rigid-ion Morse (force field) gives ZrGeSi2O8 (space group #10) (biaxial ε∥ = -2%, (100) plane) a volume per atom of 9.5 Å³/atom.

PBE predicts that a 2D form of Pt2SnSe6 (in-plane strain: +0.5%, biaxial) has a valence band maximum below the vacuum level of 5.63 eV.

RPBE+D3 gives LaKSi4 (space group #47) (biaxial ε∥ = +3%, (100) plane) an electronic density of states near the Fermi level (within about 0.2 eV) of 0.412 states/eV per atom.

When Mo0.5W0.5Se2 (monolayer, P63/mmc) is measured, the optical gap is 1.63 eV (monolayer, 12 K, photoluminescence). PBE+D3(BJ) predicts that MoWSe4 (space group #59) (biaxial ε∥ = -0.5%, (010) plane) has a calculated bandgap energy of 0.80 eV.

As measured, Ga0.5In0.5P (alloy, F-43m) has a band gap of 1.9 eV (298 K, direct, disordered, lattice-matched to GaAs, spectroscopic ellipsometry). PBEsol predicts that GaInP2 (space group #31) has a calculated Eg (direct) of 0.713 eV.

PBEsol predicts that Sn3SiGe2 (space group #44) (biaxial ε∥ = +1%, (001) plane) has a volume per atom of 28.2 Å³/atom.

PBE predicts that Ti3SSe5 (space group #156) (remark: doubtful: it includes the strain energy of another functional's geometry) has an E_f of -1.14 eV/atom.

PBEsol predicts that AlGaP2 (space group #26) (+2.4% strain along the [001] axis, no transverse cell relaxation) has a lowest zone-centre optic mode frequency (negative when imaginary) of 76.90 cm⁻¹, a mean clamped-ion dielectric constant of 9.519 and a static refractive index n(0) averaged over directions of 3.085.

HSEsol gives In2PAs (space group #115) a calculated bandgap energy of 0.57 eV.

vdW-DF2 gives Hf3ZrSi4 (space group #25) (pressurized to 6 GPa) a calculated bandgap energy of 0.00 eV.

HSEsol gives Zr2BiKO6 (space group #225) a calculated Eg (direct) of 1.913 eV.

As measured, unstrained CdSe (P63mc) has a band gap of 1.8 eV (0 K). GLLB-SC gives wurtzite cadmium selenide (space group #186) (biaxial ε∥ = +0.8%, (0001) plane) a calculated Eg (direct) of 1.517 eV.

PBE+D3(BJ) predicts that GaInAs2 (space group #156) has a lowest zone-centre optic mode frequency (negative when imaginary) of 53.45 cm⁻¹.

r²SCAN gives Si2GeSn (space group R3m) (+1.6% uniaxial strain along [1-100]) (remark: doubtful: differences from other cells or methods may come from unequal k-meshes, smearings or other settings) a lowest zone-centre optic mode frequency (negative when imaginary) of 65.04 cm⁻¹.

mBJ gives GaIn3N4 (space group #6) ([010], [100] shear strain component = +3.6%) a calculated bandgap energy of 1.08 eV.

Tersoff (force field) predicts that Ge3Si13 (space group Cm) (+1.6% biaxial strain in the (001) plane) has a strain energy per atom of 5.439 meV/atom and a mean biaxial stress (tension positive) of 2.610 GPa.

PET-MAD-S 1.6 (machine-learned potential) gives enargite Cu3AsS4 (biaxial ε∥ = -1.6%, (001) plane) a strain energy per atom of 4.788 meV/atom and a mean biaxial stress (tension positive) of -2.734 GPa.

PBE+U gives VCd2PO7 (space group #4) a magnetic moment of 0.00 μB/atom.

r²SCAN gives NbTaO4 (space group #31) (remark: doubtful: it includes the strain energy of another functional's geometry) an E_f of -2.79 eV/atom.

In the lab, CuGaO2 (rhombohedral delafossite, R-3m) shows a highest zone-centre phonon of 729 cm⁻¹ (Raman spectroscopy). PET-OMat-S (machine-learned potential) predicts that CuGaO2 (space group Pna21) (remark: without LO-TO splitting) has a highest optical phonon frequency at Γ of 654 cm⁻¹.

In the lab, YNbO4 (C2/c) at ambient pressure shows a volume of 12.36 Å³/atom (diffraction). MACE-MPA-0 (machine-learned potential) predicts that YNbO4 (yttrium niobate) (space group #65) (pressurized to 7.5 GPa) has a volume per atom of 13.2 Å³/atom.

In experiments on TaBiBa2O6 (R-3), the band gap is 3.2 eV (film, 40 nm, optical absorption). PBE0@PBE predicts that rhombohedral double perovskite TaBiBa2O6 (biaxial ε∥ = -3%, (10-10) plane) has a calculated bandgap energy of 3.82 eV.

PBE+D3(BJ) predicts that PtTaS2Se2 (space group #164) (biaxial ε∥ = +1%, (0001) plane) has a unit cell dimension a of 3.546 angstrom, a cell parameter along the c axis of 10.94 angstrom, a density ρ of 8.336 g/cm3, a mean nearest-neighbour distance of 2.499 angstrom, a minimum distance from Pt to its nearest neighbors of 2.387 angstrom and a longest Pt bond length in the first coordination shell of 2.387 angstrom.

PET-OMAD-S+D3(BJ) (machine-learned potential) gives CdZnBr2I2 (space group Pmm2) (remark: without LO-TO splitting) a highest optical phonon frequency at Γ of 219 cm⁻¹.

GW (G0W0@PBE) gives AlGaInN3 (space group #156) a calculated bandgap energy of 1.27 eV.

PBE gives TiGa2O5 (space group #15) (-0.8% uniaxial strain parallel to [010]) an electron effective mass m* of 1.25 m_e.

HSE06@PBE predicts that LuGaAl2S6 (space group R3) has a calculated Eg (direct) of 2.670 eV.

Experiment gives HfTiO4 (orthorhombic alpha-PbO2 type, disordered, Pbcn) a formation enthalpy of -2034 kJ/mol (powder, 298 K, oxide-melt solution calorimetry with tabulated oxide enthalpies). PBE gives HfTiO4 (space group I-4m2) an E_f of -3.22 eV/atom.

r²SCAN+rVV10 predicts that ReSnSe2Te2 (space group #6) (pressurized to 1.5 GPa) has a unit cell dimension a of 5.915 angstrom, a length of lattice vector b of 3.476 angstrom, a cell parameter along the c axis of 7.265 angstrom, a density ρ of 8.021 g/cm3, a mean nearest-neighbour distance of 2.599 angstrom and a minimum distance from Sn to its nearest neighbors of 2.756 angstrom.

PET-OMat-S (machine-learned potential) gives PbSi3C3Sn (space group #8) a lowest zone-centre optic mode frequency (negative when imaginary) of 26.85 cm⁻¹.

PBE gives Ni2Pd2SiGe3 (space group #6) (biaxial ε∥ = +1.2%, (001) plane) a volume per atom of 15.0 Å³/atom.

PBEsol predicts that a 2D form of AsSbSeTe2 (in-plane strain: +3%, biaxial) has a calculated bandgap energy of 0.41 eV.